Computed values

According to HSEsol, GeSc<sub>2</sub>TiO<sub>6</sub> (R3, no. 146) has a computed band gap of 2.68 eV.
According to HSE06@PBE, NaLaZr2O6 (I-42m) has a computed band gap of 5.71 eV.
At the GGA-PBE level, Hf2ScNaO6 (#25) (same cell size and shape as NaLuHf2O6) shows a computed band gap of 3.07 eV.
At the PBE+D3(BJ) level, Hg<sub>2</sub>ZnS<sub>2</sub>Se (I-4m2, no. 119) shows a computed band gap of 0.00 eV.
At the PBE0@PBE level, InGaN<sub>2</sub> (Cm, no. 8) (sheared by +1.8% between the [100] and [010] axes) shows a computed band gap of 2.10 eV. Experimentally, In0.5Ga0.5N (alloy, wurtzite, P63mc) has a band gap of 1.75 eV (film, 295 K, optical absorption).
At the GGA-PBEsol level, a sheet of Ge2SSe shows a computed band gap of 1.05 eV.
At the HSE level, CdHgS<sub>2</sub> (P-4m2, no. 115) shows a computed band gap of 0.94 eV.
According to GW (G0W0@PBE), TiSnS<sub>4</sub> (P3m1, no. 156) (at p = 2 GPa) has a computed band gap of 1.04 eV.
At the HSE level, wurtzite AlAs (P6<sub>3</sub>mc, no. 186) shows a computed band gap of 2.39 eV. When AlAs (F-43m) is measured, the band gap is 2.16 eV (approximate).
According to PBE+D3(BJ), Al<sub>4</sub>Te<sub>2</sub>SeS (P3m1, no. 156) ((0001) biaxial strain, ε = -3%) has a computed band gap of 0.50 eV.
At the PBE+D3 level, Bi<sub>4</sub>PO<sub>4</sub>I (C2/m, no. 12) shows a computed band gap of 0.27 eV.
According to LDA (VWN), GeTe (F-43m) has a computed band gap of 0.00 eV. In the lab, GeTe (amorphous) shows an optical gap of 0.7 eV (298 K, Tauc extrapolation, optical absorption).
At the GW (G0W0@PBEsol) level, VInP2I2 (#6) shows a computed band gap of 0.35 eV.
According to LDA, SnSiC<sub>2</sub> (P6<sub>3</sub>mc, no. 186) (uniaxial strain ∥ [11-20]: -0.75%) has a computed band gap of 1.52 eV.
At the GGA-PBE level, ZnSnBr6 (R-3) (on the lattice of ZnTiBr6) shows a computed band gap of 0.80 eV.
At the PBE0@PBE level, BeCd<sub>2</sub>HgTe<sub>4</sub> (Pm, no. 6) ((010) biaxial strain, ε = -1.5%) shows a computed band gap of 2.02 eV.
At the LDA level, Bi<sub>2</sub>As<sub>2</sub>Se<sub>3</sub>Te<sub>3</sub> (Cm, no. 8) (keeping the Bi<sub>2</sub>Sb<sub>2</sub>Se<sub>3</sub>Te<sub>3</sub> lattice) shows a computed band gap of 0.00 eV.
At the GGA-PBEsol level, V<sub>3</sub>Mn<sub>3</sub>Ga<sub>2</sub>N<sub>2</sub> (P-4m2, no. 115) shows a computed band gap of 0.00 eV.
At the HSE level, GeSi<sub>3</sub> (R3m, no. 160) shows a computed band gap of 1.14 eV.
According to LDA, Hf<sub>2</sub>WTiO<sub>8</sub> (Cmm2, no. 35) has a computed band gap of 0.00 eV.
At the GGA-PBEsol level, Mo6PtAl (Pm-3) (+1.6% biaxial strain in the (110) plane) shows a computed band gap of 0.00 eV.
At the HSE06@PBE level, SnBr<sub>4</sub> (P2<sub>1</sub>/c, no. 14) (at p = 4 GPa) shows a computed band gap of 3.25 eV.
According to HSE06@PBE, LiBeAs (P4/nmm) (+2.25% biaxial strain in the (110) plane, other dimensions held) has a computed band gap of 1.68 eV.
At the GGA-PBEsol level, FeSi-type RuSi ([111] axis strained by +3%, remaining dimensions unchanged) shows a computed band gap of 0.17 eV. Experimentally, unstrained RuSi (P213) has a band gap of 0.31 eV (activated resistivity).